DFT results

Pd$_4$Au$_4$Ag, slab cut parallel to the (100) plane, slab thickness of about 8 Å, indexed in the ordered cell, Au atoms nearest the surface replaced with Cu by SCAN+rVV10 => work function φ 4.85 eV
Mg2SnSiN4 (I-42m), Al substituting for Si, 1 in 5 by r²SCAN+rVV10 => substitutional energy 1.87 eV
V$_3$Mo (Cmcm), (001) surface plane, 4.3 Å thick layer by r²SCAN => DOS within ~0.2 eV of E$_F$ 1.382 states/eV per atom
MgSiO$_3$ post-perovskite, Ta-for-Mg substitution (Ta$_{\mathrm{Mg}}$), site fraction 1/12 by HSE => calculated maximum bandgap in the neighbourhood of the Fermi energy 4.724 eV, calculated energy of the lowest unoccupied state relative to the highest occupied state 1.601 eV, M$_{tot}$ per cell 1 μB, maximum local spin moment 0.518 μB; vs experiment: undoped MgSiO3 (enstatite, Pbca): band gap 8.8 eV (300 K, normal-incidence specular reflectance)
TaNb$_2$Mo$_3$ (Cmm2), (010) surface plane, 11.4 Å thick layer by HISS => DOS within ~0.2 eV of E$_F$ 0.676 states/eV per atom
CeCoGe$_3$ (I4mm) by GGA-PBEsol => lattice constant a 4.254 angstrom, lattice constant c 9.633 angstrom, ρ$_{calc}$ 7.945 g/cc, average nearest-neighbor distance 2.434 angstrom, shortest interatomic distance d$_{min}$ 2.253 angstrom; vs experiment: a = 4.32 Å (BaNiSn3 type)
Au$_2$Ag$_3$Zn$_6$ (C2/m), (100) surface plane, 6.2 Å thick layer by GAM (remark: doubtful: it includes the strain energy of another functional's geometry) => surface energy per unit area 0.58 J m⁻²
CuAlSeTe (Cc), Sb-for-Te substitution (Sb$_{\mathrm{Te}}$), site fraction 1/8 by r²SCAN => substitutional energy 1.39 eV
Gd$_2$Sn$_2$O$_7$ (Fd$\bar{3}$m) by rev-vdW-DF2+U+SOC (remark: doubtful) => maximum local spin moment 6.801 μB, max. abs. orbital moment on a single atom 0.009 μB; vs experiment: ordered moment 6 μB (pyrochlore, for Gd, 0.1 K, powder neutron diffraction)
KIrS$_2$ (R$\bar{3}$m), neutral S interstitial (S$_{\mathrm{i}}$), 28-site supercell by HSE => calculated maximum bandgap in the neighbourhood of the Fermi energy 2.424 eV, calculated energy of the lowest unoccupied state relative to the highest occupied state 2.424 eV
AlB2-type HfB2 (P6/mmm), Rh substituting for Hf, 1 in 8 by DFT-LDA => DOS within ~0.4 eV of E$_F$ 0.213 states/eV per atom
BaSr$_3$Ta$_4$Ir$_4$ (I4mm) by PET-MAD-S 1.6 (machine-learned potential) => cell volume per atom 26.3 Å3/atom
In4Ga3AlAs8 (Pm), neutral Ga vacancy (site 1 of 3), 32-atom cell by HSE => calculated energy of the lowest unoccupied state relative to the highest occupied state 0.000 eV
Pt$_4$PdZn$_5$ (P4/mmm), (110) surface plane, 4.0 Å thick layer by DFT-LDA => DOS within ~0.2 eV of E$_F$ 0.347 states/eV per atom
MgMnSi (P4/nmm), (100) surface, 9.5 Å film by PBEsol+DMFT => largest long-lived d-shell local moment in the paramagnetic state 2.823 μB, maximum equal-time d-shell moment 3.115 μB
BaVO3Cl (Pnma), Se substituting for Cl, 1 in 8 by r²SCAN => substitutional energy 3.47 eV
zinc-blende HgSe (F-43m) by HSE (remark: doubtful: it includes the strain energy of another functional's geometry) => formation energy per atom -0.30 eV atom⁻¹; vs experiment: formation enthalpy -59.5 kJ/mol, or -0.308 eV/atom (298 K)
Mg$_2$C$_3$ (C2/m), W-for-Mg substitution (W$_{\mathrm{Mg}}$), site fraction 1/16 by DFT-LDA (remark: doubtful: it includes the strain energy of another functional's geometry) => substitutional energy 2.94 eV
PtNb$_2$Se$_6$ (C2/m), neutral O interstitial defect (O$_{\mathrm{i}}$), 27-atom cell, μ$_i$ = μ$_i$(pure element) by r²SCAN (remark: doubtful: it includes the strain energy of another functional's geometry) => formation energy E$_f$ -0.29 eV
Sr$_4$In$_2$Au$_6$Sn$_7$Ge (I$\bar{4}$2m) by r²SCAN => formation energy per atom -0.54 eV atom⁻¹
NbFeGe (Pnma), (010) surface plane, 7.6 Å thick layer by HSE03 => calculated E$_g$ 0.00 eV
Ca$_4$Cu$_3$Al (Pmm2), neutral Ca vacancy (V$_{\mathrm{Ca}}$) (next to 7 Cu), 32-atom cell, μ$_i$ = μ$_i$(pure element) by HSE (remark: doubtful: it includes the strain energy of another functional's geometry) => formation energy E$_f$ 1.72 eV
TlSn$_2$Br$_5$ (Fmmm), In-for-Sn substitution (In$_{\mathrm{Sn}}$), site fraction 1/8 by HSE => calculated maximum bandgap in the neighbourhood of the Fermi energy 1.350 eV, calculated energy of the lowest unoccupied state relative to the highest occupied state 0.981 eV, M$_{tot}$ per cell 1 μB, maximum local spin moment 0.399 μB
InAl$_2$P$_3$ (C2/m) by HSE => calculated E$_g$ 1.20 eV
PtAuAgZn (P4mm), (110) surface, 8.1 Å film by optB88-vdW (remark: doubtful: it includes the strain energy of another functional's geometry) => surface energy per unit area 1.48 J m⁻²
Ba2CaIn2Sb4 (C2/m), (010) surface, 5.1 Å film by r²SCAN => ionization potential (IP) 3.52 eV
CaCu$_{12}$ (C2/m), neutral C interstitial defect (C$_{\mathrm{i}}$), supercell size: 26 atoms, chemical potential limit: Ca-rich by BEEF-vdW (remark: doubtful: it includes the strain energy of another functional's geometry) => formation energy E$_f$ 2.42 eV
Mn$_3$Pt (Pm$\bar{3}$m) by HSEsol (remark: doubtful: the result may owe much to the strain of another method's geometry) => DOS within ~0.2 eV of E$_F$ 0.240 states/eV per atom, spin polarisation in the vicinity of the Fermi level -8.31 %, maximum local spin moment 3.812 μB; vs experiment: ordered moment 3 μB (for Mn, give or take 0.3, at 77 K, by neutron diffraction, on a powder)
BaZnCl4 (Pbcn), (001) surface, 3.4 Å film by r²SCAN => surface energy per unit area 0.25 J m⁻²
Y2RhAl4Ge2 (I4/mmm), (100) surface, 8.3 Å film by WC => work function φ 3.75 eV
Hf$_3$Ta$_2$NbC$_6$ (P$\bar{3}$m1), neutral Ta-on-Hf antisite defect (Ta$_{\mathrm{Hf}}$) (site 2 of 2), 36-atom cell, μ$_i$ = μ$_i$(pure element) by r²SCAN => formation energy E$_f$ 0.89 eV
CoNiCu$_5$ (C2/c) by HSE (remark: doubtful: it includes the strain energy of another functional's geometry) => formation energy per atom 0.05 eV atom⁻¹